DFT results

1. NaAgO (I4/mmm, No. 139): PET-MAD-S 1.6 (machine-learned potential) cell volume per atom 17.0 Å3/atom [experimental value: volume 17.43 Å³/atom (diffraction)]
2. ordered Ga0.2Al0.8P (I-4, No. 82): GFN1-xTB (tight binding) cell volume per atom 21.6 Å3/atom
3. K3Mn2F7 (I4/mmm): PBE+U cell volume per atom 16.5 Å3/atom
4. HfSnS4 (Cmmm, No. 65), -2.4% biaxial strain parallel to (001): r2SCAN cell volume per atom 22.2 Å3/atom
5. CsO (Immm), +2% uniaxial strain along [001]: PET-OMat-S (machine-learned potential) cell volume per atom 27.8 Å3/atom [experimental value: unstrained CsO (Immm): volume 26.11 Å³/atom (diffraction)]
6. Pb2NbSnO6 (P4/mmm, No. 123): PBE cell volume per atom 14.1 Å3/atom
7. ordered CdS0.625Se0.375 (P3m1, No. 156): PET-OMat-S (machine-learned potential) cell volume per atom 27.5 Å3/atom
8. TiMo2SnS8 (C2/m), +0.8% biaxial strain in the (001) plane: r2SCAN cell volume per atom 20.8 Å3/atom
9. HfTi3Si2Ge2 (Pm, No. 6): r2SCAN cell volume per atom 15.9 Å3/atom
10. MgCd3Zn4O8 (P3m1, No. 156): CHGNet 0.3.0 (machine-learned potential) cell volume per atom 14.1 Å3/atom
11. CsKCr4As4 (C2/m, No. 12), 3 GPa: PET-OMat-S (machine-learned potential) cell volume per atom 19.9 Å3/atom
12. ordered Ge0.75Sn0.25 (P3m1, No. 156): PET-OMAD-S (machine-learned potential) cell volume per atom 25.6 Å3/atom
13. Pb2SnTiO6 (R3m, No. 160): PBEsol cell volume per atom 13.0 Å3/atom
14. InGa3As3Sb (Cm, No. 8): CHGNet 0.3.0 (machine-learned potential) cell volume per atom 26.6 Å3/atom
15. YGe2TaO8 (I-4m2, No. 119): MACE-MPA-0 (machine-learned potential) cell volume per atom 12.3 Å3/atom
16. ZrNbF6 (Fm-3m, No. 225), +1% biaxial strain parallel to (111): SevenNet-l3i5 (machine-learned potential) cell volume per atom 19.1 Å3/atom
17. NbMoN2 (Pmm2, No. 25): PBE cell volume per atom 10.6 Å3/atom
18. SnGe (F-43m): GFN1-xTB (tight binding) cell volume per atom 28.3 Å3/atom
19. Ba2SrTi3O9 (Pmm2, No. 25): rigid-ion Morse (force field) (remark: doubtful) cell volume per atom 12.6 Å3/atom
20. HgCl (I4/mmm, No. 139), +2% biaxial strain parallel to (100): SevenNet-0+D3(BJ) (machine-learned potential) cell volume per atom 27.9 Å3/atom [experimental value: unstrained HgCl (I4/mmm): volume 27.35 Å³/atom (diffraction)]
21. Fe3P2O10 (C2/m, No. 12), uniaxial strain ∥ [100]: +1%: PBE cell volume per atom 11.7 Å3/atom
22. L12 MnPt3 (Pm-3m, No. 221), 6 GPa: PBEsol cell volume per atom 14.2 Å3/atom [experimental value: MnPt3 (Pm-3m) at ambient pressure: volume 14.80 Å³/atom (diffraction)]
23. Pb4C3Ge (P-43m, No. 215), uniaxial strain ∥ [110]: +0.75%: PET-MAD-S 1.6 (machine-learned potential) cell volume per atom 22.0 Å3/atom
24. Bi2O3 (P42/mcm, No. 132): r2SCAN cell volume per atom 16.9 Å3/atom [experimental value: Bi2O3 (P-421c): volume 16.88 Å³/atom (diffraction)]